Simulation summary

We ran DFT-LDA on WMoN2 (Pnnm) and found that its ΔHf is -0.75 eV atom⁻¹.

We ran GGA-PBE on the neutral C self-interstitial (C_{i}) in NbZr3C4 (R-3m, #166) (32-atom cell) and found that its DOS within ~0.4 eV of EF is 0.257 states/eV per atom.

When chalcopyrite GaCuSe2(110) (I-42d, #122) (7.8 Å film) is calculated with r²SCAN, the VBM depth below vacuum is 5.24 eV.

We ran GGA-PBEsol on substitutional P on the S site (P_{S}) (3-fold site) in a sheet of Bi2S3 (4.76% P) (remark: doubtful) and found that its vacuum work function is 6.24 eV.

When CoMnP(010) (Pnma, #62) (5.1 Å film) is calculated with GGA-PBEsol, the vacuum work function is 4.68 eV.

When Pb3Sn (P3m1, #156) is calculated with DFT-LDA, the DOS within ~0.4 eV of EF is 0.286 states/eV per atom.

We ran GGA-PBEsol on Co2VTiSi2 (P21/m, #11) (remark: doubtful: it includes the strain energy of another functional's geometry) and found that its ΔHf is -0.76 eV atom⁻¹.

We ran HSEsol on InGa5N6 (P3m1) and found that its calculated widest DOS gap near the Fermi level EF is 1.809 eV and its calculated E_LUMO − E_HOMO is 1.809 eV.

When Ni2GeSi(100) (P21, #4) (9.3 Å film) is calculated with GGA-PBE, the DOS within ~0.2 eV of EF is 0.403 states/eV per atom.

When Zn2CdMgO4(11-20) (P3m1, #156) (6.6 Å film) is calculated with DFT-LDA, the VBM depth below vacuum is 5.81 eV.

When Zn2Cd3MgO6 (P3m1, #156) is calculated with r²SCAN, the calculated E_LUMO − E_HOMO is 0.054 eV.

When PbAuY (F-43m, #216) is calculated with PET-MAD-S 1.6 (machine-learned potential), the ΔHf is -0.79 eV atom⁻¹.

We ran HSE on a 2D slab of MoWS4 (Cm, #8) (1 layer) and found that its calculated minimum direct band gap is 2.385 eV. Experimentally, bulk Mo0.5W0.5S2 (alloy, 2H, P63/mmc) has a smallest direct gap of 1.94 eV (80 K, reflectance spectroscopy).

When a neutral I monovacancy (V_{I}) in Cs3BrI2 (Cmmm, #65) (24-atom cell, from the pure elements) is calculated with SevenNet-0+D3(BJ) (machine-learned potential), the defect formation energy is 2.02 eV.

When NbTi2N3(001) (I4/mmm, #139) (19.2 Å film) is calculated with GGA-PBEsol, the DOS within ~0.2 eV of EF is 0.427 states/eV per atom.

We ran PET-OMat-S (machine-learned potential) on substitutional P on the Si site (P_{Si}) in Ge7Si (P3m1, #156) (1 in 4) and found that its substitutional energy is 0.17 eV.

We ran GGA-PBE on Zr2N(100) (P42/mnm, #136) (13.4 Å film) and found that its vacuum work function is 3.29 eV.

When Cl substituting for O (site 2 of 2) in a sheet of MoO2Br2 (25% Cl) is calculated with HSEsol, the VBM depth below vacuum is 6.74 eV.

We ran GGA-PBE on a neutral As vacancy (next to 2 Ga and 2 In) in GaIn3PAs3 (Amm2) (32-atom cell) (remark: doubtful) and found that its total magnetic moment per cell is 0.406 μ_B and its largest local magnetic moment (spin contribution) is 0.057 μ_B.

We ran PBE0@PBE on the (11-20) surface of wurtzite AlP (P63mc) (9.7 Å film) and found that its calculated minimum direct band gap is 3.312 eV. In the lab, bulk AlP (zincblende, F-43m) shows a smallest direct gap of 3.62 eV (298 K).

When Ag3PS4(100) (Pmn21, #31) (3.8 Å film) is calculated with PBE0@PBE, the VBM depth below vacuum is 6.41 eV.

When a 2D slab of BN (P-6m2, #187) (4 layers) is calculated with rev-vdW-DF2 (remark: doubtful), the VBM depth below vacuum is 6.04 eV.

When Al3P2As(11-20) (P3m1, #156) (7.9 Å film) is calculated with AM05, the electron affinity (EA) is 4.13 eV.

We ran GGA-PBEsol on Pb2SSe (R-3m, #166) (under +1.5% of biaxial strain in the (0001) plane ({111} on the underlying cubic axes)) and found that its lattice constant a is 4.308 Å.

When SnGe (F-43m) is calculated with GGA-PBEsol, the DOS within ~0.4 eV of EF is 0.067 states/eV per atom.

When Se substituting for S in pyrite-type RuS2 (Pa-3) (1 in 32) is calculated with B3LYP, the calculated widest DOS gap near the Fermi level EF is 2.133 eV and the calculated E_LUMO − E_HOMO is 2.133 eV. When RuS2 (pyrite, Pa-3) is measured, the band gap is 1.25 eV (n-type).

We ran PBE0@PBE on the (11-20) surface of LaYO3 (P3m1) (7.6 Å film) and found that its electron affinity (EA) is 0.75 eV.

We ran DFT-LDA on the (001) surface of β-TaNO (P21/c) (10.1 Å film) and found that its VBM depth below vacuum is 7.19 eV.

When Ga4InAs5(11-20) (R3m, #160) (6.1 Å film) is calculated with r²SCAN (remark: doubtful: it includes the strain energy of another functional's geometry), the surface energy per unit area is 0.69 J/m2.

We ran GGA-PBE on the (101) surface of LaRu2P2 (I4/mmm) (11.3 Å film) and found that its DOS within ~0.2 eV of EF is 0.629 states/eV per atom.

When Bi2In2Ni3 (C2/m, #12) is calculated with DFT-LDA, the atomic volume is 18.3 Å³/atom.

When substitutional Al on the Hg site (Al_{Hg}) (next to 4 Te) in Hg2Cd2SeTe3 (R3m, #160) (1 in 8) is calculated with r²SCAN, the lattice constant a is 4.585 Å, the cell length c is 44.45 Å, the mean dopant-site bond length (CN = 4) is 2.673 Å and the change in cell volume per atom is -0.350 %.